Calculated properties

We ran DFT (r2SCAN) on CrB-type HfAl and found that its atomic volume is 18.8 Å^3/atom. We ran DFT (r2SCAN) on Y2IrO5 [P-1] (remark: the magnetic order is undecided) and found that its net spin moment is 0.06 μ_B/atom. We ran DFT (r2SCAN) on the (120) facet of SrV₄N₄ [I4/m] and found that its work function Φ is 2.52 eV. We ran G0W0@HSE06 with spin-orbit coupling on Sr₂ZnGe [P2₁/m] and found that its E_inv (G0W0, negative for inverted bands) is 0.85 eV and its class margin from G₀W₀ quasiparticle energies is 0.85 eV. We ran DFT (r2SCAN) on CsRa₄B₃N₆ [Im3̄m] and found that its shear modulus μ is 25 GPa and its Young's modulus is 66 GPa. We ran hybrid DFT (HSE06) on BeB₉O₁₃(OH)₃ [P1] and found that its calculated minimum direct band gap is 9.65 eV. We ran DFT (r2SCAN) on LaCo₆Si₆ [C2/m] and found that its mass density is 6.36 g/cm3, its signed distance to the hull of all other phases (positive above) is 273 meV/atom, its cohesive energy Ec is 4.91 eV atom⁻¹ and its N(EF) is 0.43 per eV per atom. We ran DFT (r2SCAN) on Ti₈MnB₁₈ [R3̄m] and found that its largest atomic magnetic moment is 3.14 Bohr magnetons, its magnetisation μ0M is 0.17 T, its unsigned degree of spin polarisation at EF is 38 % and its energy of the lowest non-ferromagnetic order relative to the ferromagnetic state is 16 meV per magnetic atom. In the lab, Zn0.75Mg0.25S (alloy, P63mc) shows a band gap of 3.95 eV (film, 300 K, optical transmission). When MgZn₃S₄ [R3m] is calculated with hybrid DFT (HSE06), the calculated VBM–CBM gap is 3.19 eV. We ran B3LYP on GeWO4 [Pnna] and found that its calculated minimum direct band gap is 3.20 eV, its calculated band gap in the presence of spin-orbit coupling is 3.09 eV, its mass density is 6.44 g/cm3 and its signed distance to the hull of all other phases (positive above) is 44 meV/atom. We ran r²SCAN+rVV10 on LaAgSb₂O₅ [P2₁/c] and found that its atomic volume is 15.4 Å^3/atom. When Li9Ca2AlNF13 [I4mm] is calculated with DFT (r2SCAN), the shear modulus μ is 56 GPa and the Young's modulus is 139 GPa.